{"formula": "Ge2SbS2I3", "sg": "Cmcm", "case": "at 0.5 GPa", "xc": "PBEsol", "remark": "doubtful", "hole mass (harmonic mean over directions) [m_e]": 1.479}
{"formula": "rhombohedral LaAlO3", "sg": "R-3c", "case": "+1% biaxial strain in the (11-20) plane", "xc": "CHGNet 0.3.0+D3(BJ) (machine-learned potential)", "volume [Å³/atom]": 11.0, "measured": "unstrained LaAlO3 (R-3c): volume = 11.05 Å³/atom (diffraction)"}
{"formula": "Cd7HgS6Te2", "sg": "P3m1, #156", "case": "+2% isotropic strain within the (0001) plane", "xc": "PBEsol", "lattice constant a [Å]": 4.323, "lattice constant c [Å]": 27.35, "density [g/cm³]": 5.384, "mean distance to the nearest neighbour [Å]": 2.571, "shortest distance from Cd to its first shell of neighbours [Å]": 2.516, "longest distance from Cd to its first shell of neighbours [Å]": 2.830}
{"formula": "rock-salt PbSe", "sg": "Fm-3m", "case": "+0.5% biaxial strain in the (111) plane", "xc": "PBEsol", "energy relative to the unstrained cell [meV/atom]": 0.302, "mean in-plane stress, positive in tension [GPa]": 0.362}
{"formula": "MoSiC2", "sg": "P-4m2", "xc": "PBEsol", "remark": "without LO-TO splitting", "highest zone-center phonon [cm-1]": 703}
{"formula": "Ti3Mo5", "sg": "C2/m", "xc": "LDA", "density of states within about 0.2 eV of the Fermi level [states/eV per atom]": 0.980}
{"formula": "GaB4As5", "sg": "R3m, #160", "xc": "PBE", "density of states within about 0.2 eV of the Fermi level [states/eV per atom]": 0.046}
{"formula": "Ti2HfBa3O9", "sg": "Amm2, #38", "xc": "PBEsol", "lattice constant a [Å]": 4.058, "lattice constant b [Å]": 17.12, "lattice constant c [Å]": 5.711, "density [g/cm³]": 6.946, "mean distance to the nearest neighbour [Å]": 2.139}
{"formula": "TiHfO4", "sg": "Pc, #7", "xc": "PW91", "formation energy [eV/atom]": -3.39, "measured": "TiHfO4 (orthorhombic alpha-PbO2 type, disordered, Pbcn): formation enthalpy = -2034 kJ/mol, or -3.513 eV/atom (powder, 298 K, oxide-melt solution calorimetry with tabulated oxide enthalpies)"}
{"formula": "CuAl", "sg": "P4/mmm, #123", "case": "+2.25% isotropic strain within the (001) plane", "xc": "r2SCAN", "remark": "doubtful", "energy relative to the unstrained cell [meV/atom]": 4.879}
{"formula": "rock-salt YbTe", "xc": "PBE", "remark": "doubtful", "mean distance to the nearest neighbour [Å]": 3.175, "lattice constant a [Å]": 6.349, "mean distance from the Te site to its 6 nearest neighbours [Å]": 3.175, "measured": "a = 6.359 Å"}
{"formula": "wurtzite ZnO", "case": "+1% strain applied along the [1-100] axis", "xc": "Tersoff (force field)", "lowest optical phonon at the zone centre (negative if imaginary) [cm⁻¹]": 131.5}